DFT results

Formula, Space group, Case, Theory, Remark, Result, experimental value
ScGa2BN4, "R3m, rhombohedral", -, GGA-PBEsol, -, enthalpy of formation -0.70 eV atom⁻¹, -
Cu2ZnGaTe4, "I-4, tetragonal", uniaxial strain ε = +0.5% along [100], GGA-PBEsol, -, volume 26.3 Å3/atom, -
TiNbRu2Co2, "Imm2, orthorhombic", "biaxial ε_∥ = +2.25%, (010) plane", GGA-PBEsol, -, DOS within ~0.2 eV of E_F 1.261 states/eV per atom; ΔE vs. the undeformed cell 16.48 meV/atom; mean in-plane stress (negative in compression) 8.419 GPa, -
Ga3N2As, "R32, rhombohedral", -, rVV10, -, bulk modulus B_0 39 GPa, -
CeNiAlSi3, Cmcm, -, DFT-LDA, -, DOS within ~0.4 eV of E_F 0.886 states/eV per atom, -
Sc2C3N6, "R-3c, rhombohedral", at 2.5 GPa, HSE, -, volume 13.2 Å3/atom, -
Na6FeS4, P63mc, -, GGA-PBEsol, -, enthalpy of formation -0.92 eV atom⁻¹, -
wolframite-type MgWO4, P2/c, "+1.5% uniaxial strain along [100], other dimensions held", GGA-PBEsol, -, ΔE vs. the undeformed cell 1.388 meV/atom; axial stress under uniaxial loading (tensile positive) 3.188 GPa, -
Pd8Al, I4/mmm, -, r²SCAN, -, volume 14.8 Å3/atom, -
MgTaCo2, "Fm-3m, cubic", -, DFT-LDA, doubtful, enthalpy of formation -0.17 eV atom⁻¹, -
VMo2Se6, "P-31m, trigonal", -, rVV10, -, volume 21.1 Å3/atom, -
BaAlTe2F, "P4/mmm, tetragonal", -, TASK, -, DOS within ~0.2 eV of E_F 0.094 states/eV per atom, -
Ni5Au2Sb, "I4/mmm, tetragonal", -, GGA-PBEsol, without LO-TO splitting, highest-frequency Γ mode without LO–TO splitting 252 cm^-1, -
CoPt3Pd4, "C2/m, monoclinic", -, r2SCAN+rVV10, -, theoretical band gap 0.00 eV, -
SbGa3Se4Te2, "Cm, monoclinic", uniaxial strain ε = +0.8% along [100], GGA-PBEsol, -, electron effective mass m* 0.46 mₑ, -
MnTe2 (manganese ditelluride), "Cmce, orthorhombic", "biaxial ε_∥ = -1.6%, (001) plane", rev-vdW-DF2, -, volume 25.3 Å3/atom, unstrained MnTe2 (Pa-3): volume = 27.89 Å³/atom (diffraction)
Ge2SnCl7F, "Cm, monoclinic", -, r2SCAN+rVV10, -, enthalpy of formation -1.18 eV atom⁻¹, -
PbZnSe2, "I-42d, tetragonal", -, GGA-PBEsol, doubtful: it relaxed to a cell whose proportions differ from the given one's by over 8%, volume 25.6 Å3/atom, -
LaPdZn, "Pnma, orthorhombic", uniaxial strain ε = -2% along [001], HSE, -, theoretical band gap 0.00 eV, -
ScPd6Si2, "P-62m, hexagonal", -, r²SCAN, -, ρ 9.175 g/cm³; mean distance to the closest neighbouring atom 2.532 Å; length of lattice vector a 7.109 Å; unit-cell edge length c 3.059 Å; mean distance d_avg of the 11 nearest atoms from the Si site 2.712 Å, -
BaAl2ZrO6, "I-42m, tetragonal", -, MACE-MPA-0 (machine-learned potential), -, min. optical phonon freq. at Γ (imag. as negative) -241.2 cm^-1, -
SrCaSe4, "P4/nbm, tetragonal", -, PET-OMAD-S (machine-learned potential), without LO-TO splitting, highest-frequency Γ mode without LO–TO splitting 255 cm^-1, -
Sr2GeO4 (strontium orthogermanate), "I4/mmm, tetragonal", -, DFT-LDA, -, 50th-percentile optical transition energy 9.074 eV, -
Na2ScCrO4, "P2/m, monoclinic", -, HSE12s, -, total magnetic moment per atom 0.38 μ_B/atom, -
MnSn2TaO8, Cmmm, -, HSE12, -, maximum local spin moment 3.550 μ_B, -
NbTa5Mo6, "Immm, orthorhombic", -, PET-OMat-S (machine-learned potential), -, bulk modulus B_0 220 GPa, -
YGa, "Cmcm, orthorhombic", -, DFT-LDA, -, theoretical band gap 0.00 eV, -
RbCrS2O8, "P-3, trigonal", sheared by +2.4% between the [0001] and [1-100] axes, HSE, -, theoretical band gap 4.96 eV, -
Pb2HgS3, I4/mmm, -, GGA-PBEsol, -, DOS within ~0.2 eV of E_F 0.114 states/eV per atom, -
Zr2CrMnCo2, Cmcm, -3% biaxial strain in the (100) plane, r²SCAN, doubtful: it relaxed to a cell whose proportions differ from the given one's by over 8%, DOS within ~0.4 eV of E_F 0.851 states/eV per atom; spin polarization around the Fermi energy -9.20 %; maximum local spin moment 2.828 μ_B; ΔE vs. the undeformed cell 20.17 meV/atom; mean in-plane stress (negative in compression) -5.790 GPa, -
In2B2As3Bi, "Fmm2, orthorhombic", -, PET-OMat-S (machine-learned potential), -, enthalpy of formation 0.27 eV atom⁻¹, -
Cd3ZnSTe3, "R3m, rhombohedral", -, EV93, -, hole effective mass m_h* harmonically averaged over directions 0.268 mₑ; 50th-percentile optical transition energy 4.769 eV, -